DFT results

Q: What does GGA-PBE give for lithium borocarbide (LiBC) (space group P-6m2, No. 187)?
A: The magnetic moment per atom is 0.0 μ_B/atom.

Q: What does r²SCAN+U give for LaMn₃Cr₄O₁₂ (space group Im-3, No. 204)?
A: The magnetic moment per atom is 0.0 μ_B/atom.

Q: What does r²SCAN+rVV10 give for La₂SBr₂ (space group R-3m, No. 166)?
A: The magnetic moment per atom is 0.0 μ_B/atom.

Task: estimate the r²SCAN result for CoPt₂Cu (space group P4/mmm, No. 123).
Answer: magnetic moment per atom 0.0 μ_B/atom

Task: estimate the r²SCAN+rVV10 result for LiZn₂AlTe₄ (space group I-4, No. 82).
Answer: magnetic moment per atom 0.0 μ_B/atom

Q: What does r²SCAN give for LiMoO₂ (space group P-1, No. 2)?
A: The magnetic moment per atom is 0.0 μ_B/atom.

Q: What does HSEsol give for thallium cadmium trifluoride (TlCdF₃) (space group Pm-3m, No. 221)?
A: The magnetic moment per atom is 0.0 μ_B/atom.

Q: What does r²SCAN give for LiAgF₃ (space group P2₁/c, No. 14)?
A: The magnetic moment per atom is 0.0 μ_B/atom.

Task: estimate the r²SCAN result for Na₂BaW₂O₈ (space group R-3, No. 148).
Answer: magnetic moment per atom 0.0 μ_B/atom

Q: What does r²SCAN+U give for Tm2Mn2O7 (space group Fd-3m) (remark: 4f moments left out)?
A: The magnetic moment per atom is 0.5 μ_B/atom.
In experiments on it, the saturation moment per atom is 0.8636 μB (powder, 5 K, magnetization versus field).

Task: estimate the r²SCAN result for YScGe₃ (space group C222₁, No. 20).
Answer: magnetic moment per atom 0.0 μ_B/atom

Task: estimate the HSE result for Cs2AgCl4 (space group Cmmm).
Answer: magnetic moment per atom 0.0 μ_B/atom

Task: estimate the r²SCAN result for NaBaInSb₂ (space group I-4m2, No. 119).
Answer: magnetic moment per atom 0.0 μ_B/atom

Q: What does r²SCAN+D4 give for HgSi₂Cl₆ (space group R-3, No. 148)?
A: The magnetic moment per atom is 0.0 μ_B/atom.

Task: estimate the r²SCAN result for platinum dialuminide (PtAl₂) (space group Pnma, No. 62).
Answer: magnetic moment per atom 0.0 μ_B/atom

Q: What does r²SCAN give for Zr₈Fe₂Al₉ (space group P-6m2, No. 187)?
A: The magnetic moment per atom is 0.0 μ_B/atom.

Task: estimate the r²SCAN+U result for Pr2NiO4 (space group I4/mmm) (remark: 4f moments left out).
Answer: magnetic moment per atom 0.0 μ_B/atom

Q: What does HSEsol give for CsAlTeS (space group Cc)?
A: The magnetic moment per atom is 0.0 μ_B/atom.

Q: What does r²SCAN+U+rVV10 give for Rb2NaCrF5 (space group I4/mmm)?
A: The magnetic moment per atom is 0.0 μ_B/atom.

Q: What does r²SCAN+rVV10 give for K₂LiDyCl₆ (space group R3, No. 146) (remark: 4f moments left out)?
A: The magnetic moment per atom is 0.0 μ_B/atom.

Q: What does GGA-PBE give for lanthanum monoxide (LaO) (space group P-3m1, No. 164)?
A: The magnetic moment per atom is 0.0 μ_B/atom.

Q: What does r²SCAN+rVV10 give for CsCa₂Cl₅ (space group Cmcm, No. 63)?
A: The magnetic moment per atom is 0.0 μ_B/atom.

Task: estimate the r²SCAN+rVV10 result for rhenium(IV) chloride (ReCl₄) (space group P2₁2₁2, No. 18).
Answer: magnetic moment per atom 0.0 μ_B/atom

Q: What does r²SCAN give for BaRe2C2 (space group I4/mmm)?
A: The magnetic moment per atom is 0.0 μ_B/atom.